Simulation summary

ZrFeOs2B2 (Cmmm), spins parallel / GGA-PBEsol / net magnetic moment μ 0.24 Bohr magnetons per atom
UAsTe (P4/nmm) / PBEsol+SOC / net magnetic moment μ 0.60 Bohr magnetons per atom [expt.: UAsTe (I4/mmm): saturation moment per atom = 0.43 μB (magnetization)]
VPtAl (P63/mmc), spins alternating (0001) planes / PBEsol+SOC (remark: doubtful) / net magnetic moment μ 0.00 Bohr magnetons per atom
BaMoAsO6 (P312) / HSE / net magnetic moment μ 0.11 Bohr magnetons per atom
UCo6Ge6 (P6/mmm) / HSE12 (remark: doubtful: the cells may be in different spin or electronic states, so their differences needn't come from the stated change) / net magnetic moment μ 0.95 Bohr magnetons per atom
TiCuAgF8 (P3m1), at 12 GPa / BEEF-vdW (remark: doubtful) / net magnetic moment μ 0.01 Bohr magnetons per atom
KMnAs (P4/nmm), at 4.5 GPa / DFT-LDA / net magnetic moment μ 0.46 Bohr magnetons per atom
Fe2Rh5Pt (I4/mmm) / GGA-PBEsol / net magnetic moment μ 0.93 Bohr magnetons per atom
Rb2VBr5 (I4mm), -2.4% uniaxial strain along [001] / HSEsol / net magnetic moment μ 0.25 Bohr magnetons per atom
Fe3PtPdNi7 (Pmmm) / PBEsol+SOC / net magnetic moment μ 1.13 Bohr magnetons per atom
PuI3 (P63/m) / LDA+U / net magnetic moment μ 1.25 Bohr magnetons per atom
NiGaSn2O6 (R3) / TM / net magnetic moment μ 0.16 Bohr magnetons per atom
HfZr2VN4 (Cm), -0.75% uniaxial strain along [100] / GGA-PBEsol / net magnetic moment μ 0.00 Bohr magnetons per atom
anti-ThCr2Si2-type Er2BiO2, at 2.5 GPa / GGA-PBEsol / net magnetic moment μ 1.14 Bohr magnetons per atom
V2ReS4Se2 (P3m1) / rVV10 / net magnetic moment μ 0.18 Bohr magnetons per atom
CrTi2HfN4 (R3m), at 6 GPa / OFR2 / net magnetic moment μ 0.26 Bohr magnetons per atom
Mn2CoSn (F-43m), at 10 GPa / DFT-LDA / net magnetic moment μ 1.57 Bohr magnetons per atom [expt.: Mn2CoSn (F-43m) at ambient pressure: saturation moment per atom = 0.745 μB (polycrystal, 5 K, SQUID)]
CrPb (P21) / r²SCAN / net magnetic moment μ 0.00 Bohr magnetons per atom
Ca4Mn3Zn (Pmm2), at 4.5 GPa / DFT-LDA / net magnetic moment μ 1.30 Bohr magnetons per atom
MnF3 (Pm-3m), spins alternating (001) planes / GGA-PBEsol / net magnetic moment μ 0.00 Bohr magnetons per atom
ReNiSn (P-43m), at 5 GPa / r²SCAN (remark: doubtful) / net magnetic moment μ 0.20 Bohr magnetons per atom
HfZrVS6 (Cm), spins alternating (001) planes / DFT-LDA / net magnetic moment μ 0.00 Bohr magnetons per atom
Pt5Ni2 (I4/mmm), +1.5% uniaxial strain along [110], other dimensions held / HISS (remark: doubtful: the cells may be in different spin or electronic states, so their differences needn't come from the stated change) / net magnetic moment μ 0.59 Bohr magnetons per atom
Ti2Ag3 (I4/mmm) / HSE / net magnetic moment μ 0.47 Bohr magnetons per atom
HoAl2 (Fd-3m) / DFT-LDA (remark: not the ground state; doubtful: the cells may differ in a second way, such as a distortion that only some of them made, so their differences needn't come from the stated change) / net magnetic moment μ 1.19 Bohr magnetons per atom [expt.: saturation moment per atom = 3.05 μB]
Fe2Pt7 (P-31m), +0.5% uniaxial strain along [0001] / BEEF-vdW / net magnetic moment μ 0.96 Bohr magnetons per atom
PbRhF6 (R-3m) / AM05 (remark: doubtful: the smearing may have much effect on the result) / net magnetic moment μ 0.11 Bohr magnetons per atom
Ni3PtAu2Cu9 (Cm) / r²SCAN / net magnetic moment μ 0.10 Bohr magnetons per atom
C4H12Br4CuN2 (C2/c), at 9 GPa / rVV10 (remark: doubtful: the cell isn't fully relaxed) / net magnetic moment μ 0.04 Bohr magnetons per atom
HfFe2Al (Fm-3m), +1% uniaxial strain along [110] / r²SCAN / net magnetic moment μ 0.92 Bohr magnetons per atom
PuCo2 (Fd-3m) / r²SCAN / net magnetic moment μ 2.24 Bohr magnetons per atom
MnNi5 (P-62m), -0.75% biaxial strain in the (0001) plane / mBEEF / net magnetic moment μ 1.15 Bohr magnetons per atom